Sn$_2$Nb$_3$Ta$_3$ (Pmm2)
functional: PBEsol
calculated density: 12.09 g cm⁻³
avg. NN distance r$_{NN}$: 2.667 Å
lattice constant a: 5.201 Å
unit-cell edge length b: 5.321 Å
c: 5.257 Å
mean distance between the tin site and the 12 closest atoms: 2.940 Å

SnGeSi$_2$O$_8$ (Cmm2), (100) plane strained biaxially by -0.8%
functional: PBEsol
electron band mass: 0.32 m₀

Ni (Fm-3m)
functional: WC
net spin moment: 0.6 μ_B/atom
experimental value: saturation moment per atom 0.604 μB (fcc)

body-centered cubic Au
functional: revPBE
remark: doubtful
DOS within ~0.2 eV of E$_F$: 0.290 states/eV per atom

HfSiC$_2$ (R3m)
functional: PBEsol
mean atomic volume: 13 Å^3/atom

Sn$_2$TiSe$_6$ (C2/m)
functional: optB88-vdW
mean atomic volume: 26 Å^3/atom

PbSi$_3$C$_2$Ge$_2$ (P3m1)
functional: GFN1-xTB (tight binding)
DOS within ~0.2 eV of E$_F$: 0.211 states/eV per atom

In3GaSe3S, sheet, +1.2% biaxial strain in its plane
functional: HSE06@PBE
theoretical minimum vertical band gap: 2.063 eV

ScBiRu2O6 (R3)
functional: PBE
calculated density: 7.499 g cm⁻³
avg. NN distance r$_{NN}$: 2.096 Å
lattice constant a: 5.463 Å
c: 14.19 Å
mean distance between the ruthenium site and the 3 closest atoms: 2.068 Å

InNbO4 (Cmmm)
functional: MACE-MPA-0 (machine-learned potential)
mean atomic volume: 13 Å^3/atom
experimental value: InNbO4 (P2/c): volume 11.96 Å³/atom (diffraction)

Zn$_4$MgS$_5$ (R3m)
functional: PBE
electron band mass: 0.18 m₀

Mn$_2$YGe$_2$C (P4/mmm), AFM, alternating (110) planes
functional: PBE
DOS within ~0.4 eV of E$_F$: 0.667 states/eV per atom
maximum site-projected spin moment: 1.082 μ_B
ΔE vs. FM start: -9.70 meV per Mn atom

Mn$_2$SeTe (P2/m), -1.5% [001] uniaxial strain
functional: HSE06
theoretical E$_g$: 1.3 eV
experimental value: Mn2SeTe (alloy, P63mc): band gap 2.7 eV (film, UV-visible optical transmission)

Mo$_5$Nb$_2$Ti (Cm)
functional: PBEsol
DOS within ~0.2 eV of E$_F$: 0.687 states/eV per atom

RuSrBaO$_4$ (I4mm)
functional: SevenNet-0 (machine-learned potential)
minimum optical phonon frequency ω$_{min}$ at the Γ point (imaginary modes negative): 79.41 cm-1

Cd$_2$AsH (P4/mmm)
functional: PBEsol
compression modulus: 70 GPa

AlNi$_2$AsO$_6$ (Cmcm)
functional: PBE+U
net spin moment: 0.0 μ_B/atom

Hf$_2$SrBaO$_6$ (P4/mmm), (110) in-plane biaxial strain of +1.6%, no out-of-plane cell relaxation
functional: RPBE
elastic strain energy: 7.763 meV atom⁻¹
average of the two in-plane principal stresses (tension taken as positive): 5.262 GPa

CsNaSe (P4/nmm)
functional: PBEsol
mean atomic volume: 37 Å^3/atom
experimental value: volume 33.56 Å³/atom (diffraction)

ZrHf$_3$ (Pmm2), (010) plane strained biaxially by -2.4%
functional: PET-OMat-S (machine-learned potential)
remark: without LO-TO splitting
highest phonon wavenumber at q = 0 (without LO–TO splitting): 154 cm-1

LiBiSn2O6 (P4/mmm)
functional: PBE
Voigt–Reuss–Hill shear modulus: 67.27 GPa
Young's modulus (Voigt–Reuss–Hill average): 175.0 GPa
elastic stiffness constant C$_{11}$: 266.1 GPa
elastic stiffness constant C$_{12}$: 71.71 GPa
elastic stiffness constant C$_{13}$: 93.06 GPa

CrNbO4 (I-4m2), +1% biaxial strain in the (001) plane
functional: PBEsol
net spin moment: 0.5 μ_B/atom

Mn2Fe2PdNi3 (Pmmm)
functional: r2SCAN
remark: doubtful: it includes the strain energy of another functional's geometry
ΔE$_f$: -0.1 eV atom⁻¹

Mo$_3$Ti$_2$NbN$_6$ (P3m1)
functional: LDA
DOS within ~0.4 eV of E$_F$: 0.536 states/eV per atom

SnVSe$_4$ (P-3m1), FM
functional: PBE+D3(BJ)
net spin moment: 0.2 μ_B/atom

SnGeC$_{14}$ (Imm2)
functional: GFN1-xTB (tight binding)
electron band mass: 0.74 m₀

SiGe (P-6m2)
functional: PBEsol
minimum optical phonon frequency ω$_{min}$ at the Γ point (imaginary modes negative): 66.04 cm-1

GeSi$_2$N$_4$ (P2$_1$/m), 10 GPa
functional: HSE06@PBE
theoretical minimum vertical band gap: 5.803 eV

TaBiO$_4$ (Cmmm)
functional: HSE06@PBE
theoretical minimum vertical band gap: 3.241 eV
experimental value: TaBiO4 (P-1): band gap 2.77 eV (powder, UV-visible diffuse reflectance)

Ti$_3$ZrO$_8$ (Cm)
functional: PBEsol
ΔE$_f$: -3.2 eV atom⁻¹

AlInSc$_2$O$_6$ (R3)
functional: PBE
electron band mass: 0.49 m₀

RuNiGeSi (P21), +0.5% uniaxial strain along [010]
functional: PBEsol
elastic strain energy: 0.184 meV atom⁻¹
applied uniaxial stress (σ > 0 for tension): 0.974 GPa